First-principles data

monoclinic HfO2 (P21/c) by revPBE+D3 -> lattice parameter a 5.122 Å, lattice parameter b 5.215 Å, unit-cell edge length c 5.295 Å, lattice parameter β 99.36 deg [observed: a = 5.117, b = 5.175, c = 5.291 Å (on the paper's own axes)]
chalcopyrite CdSnP2 (I-42d) by AM05 -> lattice parameter a 5.894 Å, unit-cell edge length c 11.585 Å [observed: a = 5.9, c = 11.52 Å]
zinc-blende InP (F-43m) by HSE06+D3 -> lattice parameter a 5.831 Å [observed: a = 5.869 Å (zincblende, table headed low temperature)]
scheelite-type BaWO4 (I41/a) by revPBE -> lattice parameter a 5.751 Å, unit-cell edge length c 13.098 Å [observed: a = 5.64, c = 12.7 Å (tetragonal)]
lawsonite (CaAl2Si2O7(OH)2·H2O) (Cmcm, orthorhombic) by r2SCAN+D4 -> lattice parameter a 5.803 Å, lattice parameter b 8.796 Å, unit-cell edge length c 13.107 Å [observed: a = 5.854, b = 8.797, c = 13.139 Å (diffraction, on the paper's own axes)]
Ba2InSbSe5 (Cmc21, orthorhombic) by r2SCAN -> lattice parameter a 4.329 Å, lattice parameter b 19.279 Å, unit-cell edge length c 13.290 Å [observed: a = 4.305, b = 18.968, c = 13.034 Å (153 K, diffraction, on the paper's own axes)]
rocksalt ThN by r2SCANh -> lattice parameter a 5.161 Å [observed: a = 5.159 Å (fcc)]
CaCl2-type CaBr2 (Pnnm, orthorhombic) by r2SCAN -> lattice parameter a 6.587 Å, lattice parameter b 6.931 Å, unit-cell edge length c 4.338 Å [observed: a = 6.584, b = 6.871, c = 4.342 Å (diffraction, on the paper's own axes)]